DFT results

According to r²SCAN, Li3Ni2O5 (space group C2/m) has a largest local moment of 0.82 μ_B, a spontaneous magnetization of 0.00 T and an energetic preference for ferromagnetism over the lowest-lying alternative ordering of -1 meV per magnetic atom.
According to r²SCAN+rVV10, Mn2ReCl7 (space group #5) has an enthalpy of formation of -1.2 eV per atom.
At the r²SCAN+U level, LuZnFeO4 (space group #160) shows a ρ of 7.03 g/cc and a decomposition energy (negative if stable) of 32 meV atom⁻¹.
According to r²SCAN, Cu3AcTc4O12 (space group #204) has a volume of 11 Å³/atom.
According to PBE+U, manganese(II) oxide (space group #61) has a net magnetization of 0.0 μ_B/atom.
According to r²SCAN, NaAl3V2O9 (space group #147) (remark: the magnetic order is undecided) has a net magnetization of 0.1 μ_B/atom.
According to r²SCAN, GdAl4 (space group #139) has an enthalpy of formation of -0.3 eV per atom.
According to r²SCAN, ThFe2Zn2 (space group #139) has a net magnetization of 0.0 μ_B/atom.
At the GGA-PBE level, ScB2C (space group #55) shows an enthalpy of formation of -0.6 eV per atom.
At the HSEsol level, MgCuAs (space group Pnma) shows a volume of 16 Å³/atom. Experimentally, MgCuAs (P4/nmm) has a volume of 16.31 Å³/atom (diffraction).
According to r²SCAN+U, Li2MnFeO4 (space group #113) has a volume of 9 Å³/atom.
According to GGA-PBE, Fe2NiBe3 (space group #194) has a largest local moment of 2.04 μ_B, a spontaneous magnetization of 0.83 T, an abs(P(E_F)) of 20 % and an energetic preference for ferromagnetism over the lowest-lying alternative ordering of 27 meV per magnetic atom.
According to r²SCAN+U, Li5Cr8Mo3O19 (space group #1) has a calculated bandgap energy of 2.5 eV.
At the r²SCAN+U level, zircon-type holmium chromate shows an enthalpy of formation of -2.8 eV per atom.
According to PBE0, KSeF5 (space group #107) has a net magnetization of 0.0 μ_B/atom.
According to r²SCAN, NbVSe4 (space group P-6m2) has a net magnetization of 0.3 μ_B/atom.